Formula	Symmetry	Case	Theory	Remark	Result	measured
MgGd₂Ge₂	#127	(100) biaxial strain, ε = +0.5%	PBEsol	-	DOS near E_F (about ±0.2 eV) 0.342 states/eV per atom; spin polarization near E_F -4.95 %; largest on-site spin moment 6.822 Bohr magnetons; energy difference ΔE with respect to the unstrained lattice 0.431 meV/atom; average in-plane stress (tensile positive) 0.721 GPa	-
TiNiSi₄	#22	under an applied pressure of 5 GPa	PBEsol	-	DOS near E_F (about ±0.2 eV) 0.555 states/eV per atom	-
Fe₆Zn₂BN	#123	-	r2SCAN	-	DOS near E_F (about ±0.2 eV) 0.667 states/eV per atom; spin polarization near E_F -64.64 %; largest on-site spin moment 2.317 Bohr magnetons	-
Ga₂BC₂	#139	-	RPBE	-	DOS near E_F (about ±0.2 eV) 0.152 states/eV per atom	-
NbWSe₃Te	#156	(0001) biaxial strain, ε = +1.5%	LDA	-	DOS near E_F (about ±0.2 eV) 0.590 states/eV per atom	-
Hf₄Zr₃Mn	#25	strained +2.25% in shear between [001] and [010]	PBE	-	DOS near E_F (about ±0.2 eV) 0.995 states/eV per atom; spin polarization near E_F 9.39 %; largest on-site spin moment 3.267 Bohr magnetons; energy difference ΔE with respect to the unstrained lattice 1.084 meV/atom; σ_shear 0.678 GPa	-
BaFe₂HfO₆	#155	-	PBE	not the ground state	DOS near E_F (about ±0.2 eV) 0.531 states/eV per atom; spin polarization near E_F -45.68 %; largest on-site spin moment 3.123 Bohr magnetons	-
ZrTiTe4	-	sheet	WC	-	DOS near E_F (about ±0.2 eV) 0.419 states/eV per atom	-
WReS₂Te₂	#187	-	MS2	-	DOS near E_F (about ±0.2 eV) 0.374 states/eV per atom	-
titanium nitride	-	same cell size and shape as ZrN	r2SCAN+SOC	-	DOS near E_F (about ±0.2 eV) 0.589 states/eV per atom; average Fermi velocity 5.431 10⁵ m/s	-
Pd₂Ge	#194	under an applied pressure of 2.5 GPa	WC	-	DOS near E_F (about ±0.2 eV) 0.502 states/eV per atom	-
CuSnO₂	#99	uniaxially strained by +1.5% along [100]	PBE+D3(BJ)	-	DOS near E_F (about ±0.2 eV) 0.456 states/eV per atom; average Fermi velocity 3.274 10⁵ m/s; σ_uniaxial (tensile > 0) 1.680 GPa	-
Ge₂Ga₂Te₅	#8	-	PBE	-	DOS near E_F (about ±0.2 eV) 0.311 states/eV per atom	-
EuSiN2	P3m1	-	SCAN	doubtful	DOS near E_F (about ±0.2 eV) 0.194 states/eV per atom; spin polarization near E_F 92.79 %	-
InGaNAs	#160	-	PBEsol	-	DOS near E_F (about ±0.2 eV) 0.303 states/eV per atom	-
Zr₂TaNbN₄	#187	(11-20) biaxial strain, ε = +1.5%	LDA+SOC	-	DOS near E_F (about ±0.2 eV) 0.379 states/eV per atom	-
RhCu	#65	under an applied pressure of 12 GPa	PBE	-	DOS near E_F (about ±0.2 eV) 1.255 states/eV per atom; average Fermi velocity 3.499 10⁵ m/s	-
Sr2HfRuO6	I4/m	-1.2% uniaxial strain along [110]	revPBE	-	DOS near E_F (about ±0.2 eV) 0.279 states/eV per atom; spin polarization near E_F -99.06 %; largest on-site spin moment 1.343 Bohr magnetons	-
B2 YAu	#221	-	r2SCAN	-	DOS near E_F (about ±0.2 eV) 0.524 states/eV per atom; average Fermi velocity 6.925 10⁵ m/s	-
stannite Cu2MnSnS4	I-42m	-	SCAN	-	DOS near E_F (about ±0.2 eV) 0.049 states/eV per atom; spin polarization near E_F 13.59 %; largest on-site spin moment 4.236 Bohr magnetons	ordered moment 4.28 μB (single crystal, for Mn, 2 K, single-crystal neutron diffraction)
body-centered cubic potassium	-	-	PBEsol	-	DOS near E_F (about ±0.2 eV) 0.739 states/eV per atom; average Fermi velocity 8.279 10⁵ m/s; G_Hill 1.31 GPa; polycrystalline Young's modulus (Hill) 3.53 GPa; C11 4.23 GPa; C12 3.53 GPa	shear modulus 0.9 GPa (Voigt-Reuss-Hill average of measured elastic constants), Young's modulus 3.6 GPa (bcc), C11 3.7 GPa (300 K), C12 3.14 GPa (cubic, single crystal, 295 K)
TiW	#65	-	TPSS	-	DOS near E_F (about ±0.2 eV) 1.381 states/eV per atom; average Fermi velocity 4.002 10⁵ m/s	-
AgPd₂AuIn₂	#156	(11-20) biaxial strain, ε = +1.6%	PBE	-	DOS near E_F (about ±0.2 eV) 0.373 states/eV per atom	-
Ca₂As	#225	-	PBE+D3(BJ)	-	DOS near E_F (about ±0.2 eV) 0.446 states/eV per atom; average Fermi velocity 4.926 10⁵ m/s	-